DFT results

According to HSE06, rhombohedral LaZnGa$_2$ (R$\bar{3}$m, No. 166) (remark: without LO-TO splitting) has a highest zone-center phonon frequency of 201 cm-1.
At the LDA level, hexagonal K$_3$BO$_3$ (P6$_3$/m, No. 176) shows a volume of 21.8 Å³/atom.
At the PBEsol level, orthorhombic PdInSn (Cmmm, No. 65) shows a bulk modulus of 80 GPa.
According to HSE06+D3(BJ), rhombohedral ordered Ta$_{0.75}$Nb$_{0.25}$Te$_2$ (R$\bar{3}$m, No. 166) has a lowest optical phonon at the zone centre (negative if imaginary) of 73.80 cm⁻¹.
At the r²SCAN level, monoclinic BaCuAgVS$_4$ (C2, No. 5) shows a net magnetic moment of 0.13 μB/atom.
At the mBJ level, orthorhombic Ga$_4$PAsSb$_2$ (Amm2, No. 38) shows a hole mass (harmonic mean over directions) of 0.154 m_e.
At the r²SCAN level, NaCaLuF6 (P3) shows a mean electron effective mass of 0.55 m_e.
At the MACE-MPA-0 (machine-learned potential) level, InGaS2 (P21/m) (+2.4% biaxial strain in the (010) plane, other dimensions held) (remark: without LO-TO splitting) shows a highest zone-center phonon frequency of 375 cm-1.
At the PBEsol level, trigonal Pb$_3$Ga$_3$Ge$_2$SbO$_{14}$ (P321, No. 150) shows an elastic constant C13 of 79.81 GPa, an elastic constant C33 of 183.1 GPa, an elastic constant C44 of 41.78 GPa, a Poisson's ratio (Hill average) of 0.338, a longitudinal speed of sound in a polycrystal of 4.728 km/s and a transverse speed of sound in a polycrystal of 2.341 km/s.
As measured, CdAl2Se4 (I-4) has a volume of 25.20 Å³/atom (diffraction). According to rMS-RPBEl, CdAl2Se4 (I-42m) has a volume of 26.9 Å³/atom.
According to r²SCAN, monoclinic Tl$_2$AsPF$_8$ (C2, No. 5) has a highest zone-centre vibration of the computed cell of 771.3 cm⁻¹ and an energy of mixing from TlAsF4 and TlPF4 in the C2 structure of 3.581 meV/atom.
According to PET-OMAD-S (machine-learned potential), trigonal CaMg$_2$SbAs (P3m1, No. 156) has a shear modulus (Hill average) of 30.00 GPa, a Young's modulus (Hill average) of 73.60 GPa, an elastic constant C11 of 87.36 GPa, an elastic constant C12 of 31.91 GPa, an elastic constant C13 of 24.37 GPa and an elastic constant C33 of 71.26 GPa.
According to PBEsol, tetragonal HfZr$_4$Ag (P4/mmm, No. 123) (remark: without LO-TO splitting) has a highest zone-center phonon frequency of 185 cm-1.
At the LDA level, Li4RaSb2 (R-3m) shows a computed smallest direct gap of 0.893 eV.
At the PBEsol level, orthorhombic MgZn$_3$Se$_3$Te (Pmm2, No. 25) shows a transverse speed of sound in a polycrystal of 2.156 km/s and an elastic Debye temperature of 247.0 K.
At the PBEsol+SOC level, FePt5 (Cmmm) shows a density of states within about 0.2 eV of the Fermi level of 1.036 states/eV per atom, a largest spin moment on one atom of 3.195 μB and a largest orbital moment on one atom, in size of 0.053 μB.
At the LDA level, tetragonal BaCa$_4$Cd (P4/mmm, No. 123) (under biaxial strain of +3% in the (001) plane) (remark: doubtful) shows an energy relative to the unstrained cell of 5.187 meV/atom.
Experiment gives unstrained KBe2BO3F2 (R32) an optical gap of 8.43 eV (UV absorption edge). According to r²SCAN, rhombohedral KBe$_2$BO$_3$F$_2$ (R32, No. 155) (under biaxial strain of -0.75% in the (10$\bar{1}$0) plane) has a computed band gap of 7.00 eV.
At the PBEsol level, rhombohedral BaMg$_8$As$_6$ (R$\bar{3}$, No. 148) shows a lowest optical phonon at the zone centre (negative if imaginary) of 73.21 cm⁻¹.
According to HSE06, tetragonal BeGaAlSe$_4$ (I$\bar{4}$, No. 82) (under biaxial strain of -1.6% in the (001) plane) (remark: without LO-TO splitting) has a highest zone-center phonon frequency of 491 cm-1.
According to r²SCAN, rhombohedral ordered Mg$_2$Ge$_{0.5}$Sn$_{0.5}$ (R$\bar{3}$m, No. 166) has a shear modulus (Hill average) of 41.48 GPa, a Young's modulus (Hill average) of 97.93 GPa, an elastic constant C11 of 105.1 GPa, an elastic constant C12 of 25.47 GPa and an elastic constant C13 of 21.80 GPa.
According to Stillinger-Weber (force field), Zn6S3Te2Se (C2) has a transverse speed of sound in a polycrystal of 2.655 km/s and an elastic Debye temperature of 309.9 K.
At the RPA@r2SCAN level, cubic MgPtCuGa (F$\bar{4}$3m, No. 216) shows a formation energy of -0.50 eV/atom.
According to WC, TaIrSi (F-43m) has a mean electron effective mass of 0.25 m_e.
In experiments on NiS2 (Pa-3), the band gap is 0.3 eV (vaesite, 300 K, approximate value). According to LDA, vaesite (nickel disulphide) has a computed band gap of 0.00 eV.
According to r²SCAN, Nb2Mn (I4/mcm) has a lattice constant a of 6.200 Å, a lattice constant c of 5.105 Å, a density of 8.148 g/cm³, a mean distance to the nearest neighbour of 2.620 Å and a mean distance from Nb to its 15 nearest neighbours of 3.037 Å.
At the r2SCAN+rVV10 level, tetragonal CsNaMnTe$_2$ (I$\bar{4}$m2, No. 119) shows a computed band gap of 1.50 eV.
According to r²SCAN, LaIrSn3 (I4mm) has a phonon-limited resistivity at 300 K of 32.1 μΩ cm.
At the LDA level, monoclinic Zr$_2$SSe$_2$Te (Cm, No. 8) (uniaxial strain ε = -1.5% along [010]) shows a density of states within about 0.2 eV of the Fermi level of 0.135 states/eV per atom.
At the HSEsol level, rhombohedral CuAl$_4$InO$_8$ (R3m, No. 160) (in the unit cell of CuAl$_4$GaO$_8$) shows a computed band gap of 2.47 eV.
At the HSE06 level, CrB-type scandium monosilicide (at a pressure of 2.5 GPa) (remark: without LO-TO splitting) shows a highest zone-center phonon frequency of 415 cm-1.
According to r²SCAN, tetragonal Y$_2$La$_2$O (P4/mmm, No. 123) has a volume of 26.1 Å³/atom.